Ni4Fe4C (space group I4/mmm) was studied in r2SCAN, where its E_form equals 0.05 eV atom⁻¹.
SbAs3Se6 (space group P2_1) was studied in LDA, where its E_form equals -0.10 eV atom⁻¹.
Experimentally, Ba(N3)2 (P21/m) has a formation enthalpy of -22.26 kJ/mol (thermochemical measurement). Ba(N3)2 (space group P21/m) was studied in r2SCAN+rVV10, where its E_form equals -0.29 eV atom⁻¹.
Within r2SCAN, BaMn2CmO6 (space group P4/mmm) is found to have an E_form of -2.72 eV atom⁻¹.
Na2MnSe3 (space group C2/m) was studied in r2SCAN+rVV10, where its E_form equals -0.99 eV atom⁻¹.
In experiments on CuTi (P4/nmm), the formation enthalpy is -19.2 kJ/mol (powder, high-temperature calorimetry). gamma-CuTi (space group P4/nmm) was studied in r2SCAN, where its E_form equals -0.14 eV atom⁻¹.
PdMg3 (space group P6_3/mmc) was studied in r2SCAN, where its E_form equals -0.39 eV atom⁻¹.
Within r2SCAN+U, NiK2F5 (space group Immm) is found to have an E_form of -2.54 eV atom⁻¹.
K4Cu4Co3S8 (space group P1) was studied in r2SCAN, where its E_form equals -0.76 eV atom⁻¹.
Within r2SCAN+rVV10, Ba2Cd2P2Te (space group R-3m) is found to have an E_form of -1.10 eV atom⁻¹.
Measurements on WB (I41/amd) find a formation enthalpy of -17 kcal/mol (298 K). Within PBE, WB (space group P213) is found to have an E_form of 0.15 eV atom⁻¹.
TiMn2O6 (space group P4_2/mnm) was studied in r2SCAN, where its E_form equals -2.43 eV atom⁻¹.
MgCu2O4 (space group R-3m) was studied in r2SCAN+rVV10, where its E_form equals -1.17 eV atom⁻¹.
K2RuBr6 (space group I4/mmm) was studied in r2SCAN+rVV10, where its E_form equals -1.12 eV atom⁻¹.
Within r2SCAN, FeWP2 (space group P6_3/mmc) is found to have an E_form of -0.41 eV atom⁻¹.
Within r2SCAN, ZrB4 (space group P4/mbm) is found to have an E_form of -0.41 eV atom⁻¹.
When ThSiO4 (I41/amd) is measured, the formation enthalpy is -2118 kJ/mol (by oxide melt solution calorimetry). Within PBE, ThSiO4 (space group I41/amd) is found to have an E_form of -3.34 eV atom⁻¹.
Within r2SCAN, Zr2BS (space group P6_3/mmc) (no spin) is found to have an E_form of -1.38 eV atom⁻¹.
Tc3WN3Cl9 (space group Cm) was studied in r2SCAN+U+rVV10, where its E_form equals -0.69 eV atom⁻¹.
Within r2SCAN, Cr7In2Co2S16 (space group R3m) is found to have an E_form of -0.90 eV atom⁻¹.
Within HSEsol, cesium tin bromide (CsSnBr3) (space group P2_12_12_1) (no spin) is found to have an E_form of -1.30 eV atom⁻¹.
Within r2SCAN, RhLaSb (space group P6_3/mmc) is found to have an E_form of -1.08 eV atom⁻¹.
Within r2SCAN+rVV10, Ru2ScSb (space group Fm-3m) is found to have an E_form of -0.67 eV atom⁻¹.
TcCa2As2 (space group Ibam) was studied in r2SCAN, where its E_form equals -0.87 eV atom⁻¹.